Calculated properties

aluminum titanium oxide (Al2Ti4O11) (space group P-1, triclinic)
functional: HSE06+D3(BJ)
calculated lowest direct band-gap energy E_dir: 4.377 eV
harmonic mean of the directional hole effective masses: 3.839 mₑ
G_VRH: 28.69 GPa
Young's modulus (Voigt–Reuss–Hill average): 70.88 GPa
VRH Poisson's ratio: 0.235

TiSiC2 (space group P6_3mc, hexagonal), keeping the HfSiC2 lattice
functional: DFT-HSE06
calculated lowest direct band-gap energy E_dir: 1.802 eV

SiBiTe3 (space group P-31m)
functional: LC-ωPBE
calculated lowest direct band-gap energy E_dir: 5.376 eV
experimental value: SiBiTe3 (R-3): band gap 0.25 eV (infrared absorption edge)

GeSi7 (space group Cmm2)
functional: rev-vdW-DF2
calculated lowest direct band-gap energy E_dir: 0.357 eV

TiSi3C4 (space group R3m, rhombohedral)
functional: GFN1-xTB (tight binding)
calculated lowest direct band-gap energy E_dir: 0.993 eV

ordered Cs0.5Rb0.5BrF (space group I4mm, tetragonal), under 4 GPa
functional: DFT-HSE06
calculated lowest direct band-gap energy E_dir: 3.957 eV

ZnGeO3 (space group R-3, rhombohedral), keeping the ZnHfO3 lattice
functional: HSEsol
calculated lowest direct band-gap energy E_dir: 2.592 eV

MgCd2SeSTe (space group Cm, monoclinic)
functional: RS-DDH
calculated lowest direct band-gap energy E_dir: 2.166 eV

Ca2LaTaO6 (space group R-3), at 10 GPa
functional: DD-RSH-CAM+SOC
calculated lowest direct band-gap energy E_dir: 6.881 eV

Cd2GeO4 (space group I-42m, tetragonal)
functional: OFR2
calculated lowest direct band-gap energy E_dir: 1.516 eV

CrVO4-type InPO4 (space group Cmcm, orthorhombic)
functional: DFT-HSE06
calculated lowest direct band-gap energy E_dir: 4.761 eV

Sn2SiS2Se4 (space group P3m1, trigonal), keeping the Sn2GeS2Se4 lattice
functional: vdW-DF3-opt2
calculated lowest direct band-gap energy E_dir: 0.466 eV

Cd3PBrI2 (space group Pm, monoclinic), [010] axis strained uniaxially by +0.75%
functional: DFT-HSE06
calculated lowest direct band-gap energy E_dir: 2.166 eV

potassium indium bismuth chloride (K2InBiCl6) (space group R3, rhombohedral), applied [11-20]–[0001] shear of +1.12%
functional: DFT-HSE06
calculated lowest direct band-gap energy E_dir: 3.093 eV

SrCa3Ge2O8 (space group Pm)
functional: DFT-HSE06
calculated lowest direct band-gap energy E_dir: 4.598 eV

MgCd2HgS4 (space group I-42m), +1% biaxial strain in the (001) plane, other dimensions held
functional: mBEEF
calculated lowest direct band-gap energy E_dir: 1.774 eV

1T-SnSe2
functional: r2SCAN+D3(BJ)
calculated lowest direct band-gap energy E_dir: 1.476 eV
experimental value: smallest direct gap 1.62 eV (CdI2 type, single crystal, 300 K, forbidden direct transitions, optical absorption edge)

lithium thorium lead selenide (Li2ThPbSe4) (space group P2/m, monoclinic)
functional: DFT-HSE06
calculated lowest direct band-gap energy E_dir: 2.165 eV

lead aluminum niobium oxide (Pb2AlNbO6) (space group Pmm2, orthorhombic)
functional: DFT-PBEsol
calculated lowest direct band-gap energy E_dir: 1.394 eV

Mg5ZnO6 (space group P-3m1), +1.5% biaxial strain in the (0001) plane
functional: DFT-HSE06
calculated lowest direct band-gap energy E_dir: 5.227 eV

rubidium copper oxide (RbCuO) (space group I4/mmm, tetragonal)
functional: HSEsol
calculated lowest direct band-gap energy E_dir: 2.687 eV

ordered Ba0.5Ca0.5GeO3 (space group Fm-3m, cubic), keeping the BaSrGe2O6 lattice
functional: SCAN
remark: doubtful: the gap is so narrow that the bands may be crossed or inverted
calculated lowest direct band-gap energy E_dir: 0.106 eV

K6O2S (space group P-31m, trigonal), under 1.5 GPa
functional: PBEsol0
calculated lowest direct band-gap energy E_dir: 2.860 eV

Ba4Pd4Te3Se (space group Imm2), +3% biaxial strain in the (010) plane
functional: DFT-HSE06
calculated lowest direct band-gap energy E_dir: 0.548 eV
strain-induced change in total energy: 20.30 meV atom⁻¹
average in-plane stress (σ_xx + σ_yy)/2 (tensile > 0): 3.610 GPa

CdBeSSe (space group Pmn2_1, orthorhombic)
functional: DFT-HSE06
calculated lowest direct band-gap energy E_dir: 2.984 eV

Sc2PbZrO6 (space group R3)
functional: DD-r2SCANH+SOC
calculated lowest direct band-gap energy E_dir: 4.659 eV

magnesium beryllium nitride (MgBe2N2) (space group P-3m1, trigonal)
functional: evGW@r2SCAN
calculated lowest direct band-gap energy E_dir: 7.723 eV

La2CuBiS5 (space group Ima2)
functional: DFT-HSE06
calculated lowest direct band-gap energy E_dir: 2.347 eV

SnC2O4 (space group C2/c, monoclinic)
functional: mBJ
calculated lowest direct band-gap energy E_dir: 3.597 eV

cesium tin mercury bromide (Cs2SnHgBr6) (space group R-3, rhombohedral), ε_biax = +3.6% in the (0001) plane
functional: DFT-HSE06
calculated lowest direct band-gap energy E_dir: 1.785 eV
strain-induced change in total energy: 9.332 meV atom⁻¹
average in-plane stress (σ_xx + σ_yy)/2 (tensile > 0): 1.100 GPa

CsYTeSe (space group R3m, rhombohedral)
functional: HSEsol
calculated lowest direct band-gap energy E_dir: 2.567 eV

strontium yttrium gold sulfide (SrYAuS3) (space group Cmcm, orthorhombic)
functional: DFT-HSE06
calculated lowest direct band-gap energy E_dir: 2.580 eV